{"formula": "tetragonal B2NP", "sg": "P-4m2", "xc": "MS2", "calculated smallest direct gap [eV]": 1.753}
{"formula": "K2PdC2", "sg": "P-3m1", "xc": "HSE06@PBE", "calculated smallest direct gap [eV]": 2.331, "experiment": "smallest direct gap 2.55 eV (powder, diffuse reflectance)"}
{"formula": "zinc-blende GaP", "sg": "F-43m", "case": "on the lattice of AlP", "xc": "GW (G0W0@PBE)", "calculated smallest direct gap [eV]": 2.623, "experiment": "unstrained GaP (F-43m): smallest direct gap 2.88 eV (0 K, optical absorption)"}
{"formula": "B3 aluminium phosphide", "xc": "DFT (PBEsol)", "calculated smallest direct gap [eV]": 3.132, "experiment": "smallest direct gap 3.6 eV (298 K, at zone centre)"}
{"formula": "B4 zinc(II) oxide", "case": "-2% uniaxial strain along [0001]", "xc": "PBEsol+D3", "calculated smallest direct gap [eV]": 0.995, "experiment": "unstrained ZnO (wurtzite, P63mc): band gap 3.37 eV"}
{"formula": "β-cristobalite silicon dioxide", "sg": "I-42d", "case": "+3% biaxial strain in the (001) plane", "xc": "HSE06@PBE", "calculated smallest direct gap [eV]": 7.529, "experiment": "unstrained SiO2 (P42/mnm): optical gap 8.75 eV (single crystal, 290 K, optical absorption threshold)"}
{"formula": "AlBPSb", "sg": "P3m1", "xc": "GW (G0W0@PBE)", "calculated smallest direct gap [eV]": 1.842}
{"formula": "B1 lithium fluoride", "xc": "PBE+D3", "calculated smallest direct gap [eV]": 9.225, "experiment": "band gap 14.2 eV (bulk)"}
{"formula": "rhombohedral B2PSb", "sg": "R3m", "case": "+3% biaxial strain in the (0001) plane", "xc": "HSE06@PBE", "calculated smallest direct gap [eV]": 1.791}
{"formula": "α-beryllium sulphate", "xc": "DFT-LDA", "calculated smallest direct gap [eV]": 7.329}
{"formula": "trigonal zinc silicon nitride", "sg": "P3m1", "case": "-1% biaxial strain in the (10-10) plane", "xc": "hybrid DFT (HSE06)", "calculated smallest direct gap [eV]": 2.059}
{"formula": "Zn2STe", "sg": "P-4m2", "case": "+3.6% biaxial strain in the (001) plane", "xc": "DFT-LDA", "calculated smallest direct gap [eV]": 0.936}
{"formula": "rhombohedral AlBN2", "sg": "R3m", "xc": "HSE06@PBE", "calculated smallest direct gap [eV]": 5.365}
{"formula": "zinc-blende aluminum arsenide", "case": "+1% uniaxial strain along [111]", "xc": "HSE06@PBE", "calculated smallest direct gap [eV]": 2.714, "experiment": "unstrained AlAs (zincblende, F-43m): smallest direct gap 3.03 eV (300 K, excitonic gap, high impurity content, photoluminescence)"}
{"formula": "rock-salt SrO", "sg": "Fm-3m", "case": "at 12 GPa", "xc": "PBE0@PBE", "calculated smallest direct gap [eV]": 5.686, "experiment": "SrO (NaCl structure, Fm-3m) at ambient pressure: smallest direct gap 5.79 eV (2 K, at X)"}
{"formula": "wurtzite zinc(II) sulfide", "case": "+1.6% uniaxial strain along [0001]", "xc": "HSE06@PBE", "calculated smallest direct gap [eV]": 3.370, "experiment": "unstrained ZnS (2H, P63mc): band gap 3.91 eV (2 K, gap at Gamma)"}
{"formula": "trigonal ScAgSe2", "sg": "P-3m1", "case": "+0.75% biaxial strain in the (0001) plane", "xc": "DFT (PBEsol)", "calculated smallest direct gap [eV]": 0.995}
{"formula": "trigonal MgBe2N2", "sg": "P-3m1", "case": "at 3 GPa", "xc": "GW (G0W0@PBEsol)", "calculated smallest direct gap [eV]": 7.014}
{"formula": "rock-salt sodium iodide", "xc": "HSE06@PBE", "calculated smallest direct gap [eV]": 4.656, "experiment": "band gap 5.89 eV"}
{"formula": "BN", "sg": "Fmm2", "case": "-1.5% biaxial strain in the (010) plane", "xc": "rev-vdW-DF2", "calculated smallest direct gap [eV]": 4.652, "experiment": "BN (hexagonal (h-BN), P63/mmc): smallest direct gap 6.45 eV (film, doped, 300 K, photocurrent excitation spectroscopy)"}
{"formula": "tetragonal ordered Sc0.5In0.5N", "sg": "P-4m2", "case": "+1% biaxial strain in the (001) plane", "xc": "GW (G0W0@PBE)", "calculated smallest direct gap [eV]": 2.748}
{"formula": "trigonal ordered Mg0.5Cd0.5Se", "sg": "P3m1", "case": "on the lattice of MgZnSe2", "xc": "LDA+SOC", "calculated smallest direct gap [eV]": 1.436}
{"formula": "perovskite potassium tantalum oxide", "xc": "GW (G0W0@PBE)", "calculated smallest direct gap [eV]": 3.960, "experiment": "smallest direct gap 4.35 eV (single crystal, spectroscopic ellipsometry)"}
{"formula": "Al3PAs2", "sg": "I-4m2", "xc": "HSE06@PBE", "calculated smallest direct gap [eV]": 2.559}
{"formula": "α-boron", "xc": "DFT (r2SCAN)", "calculated smallest direct gap [eV]": 1.873, "experiment": "B (amorphous): smallest direct gap 1.38 eV (film, from spectral dependence of imaginary permittivity, optical constants)"}
{"formula": "tetragonal In2AlN3", "sg": "I-4m2", "xc": "DFT (PBE)", "calculated smallest direct gap [eV]": 0.424}
{"formula": "rorisite (CaFCl)", "sg": "P4/nmm", "case": "+3% biaxial strain in the (001) plane", "xc": "DFT-LDA", "calculated smallest direct gap [eV]": 5.411}
{"formula": "zinc-blende InP", "sg": "F-43m", "case": "at 2 GPa", "xc": "HSE06@PBE", "calculated smallest direct gap [eV]": 1.523, "experiment": "InP (cubic (-43m), F-43m) at ambient pressure: band gap 1.35 eV"}
{"formula": "ZnTe", "sg": "F-43m", "xc": "HSEsol", "calculated smallest direct gap [eV]": 2.121, "experiment": "band gap 2.39 eV (2 K)"}
{"formula": "trigonal GaBP2", "sg": "P3m1", "case": "+2% biaxial strain in the (0001) plane", "xc": "HSE06@PBE", "calculated smallest direct gap [eV]": 1.630}
{"formula": "inverse perovskite lithium barium fluoride", "case": "+3% uniaxial strain along [001], other dimensions held", "xc": "GW (G0W0@PBE)", "calculated smallest direct gap [eV]": 9.684, "experiment": "unstrained LiBaF3 (Pm-3m): band gap 9.8 eV"}
{"formula": "cubic diamond (carbon)", "case": "+1.6% uniaxial strain along [001]", "xc": "GLLB-SC", "calculated smallest direct gap [eV]": 6.758, "experiment": "unstrained C (diamond, Fd-3m): smallest direct gap 7.3 eV"}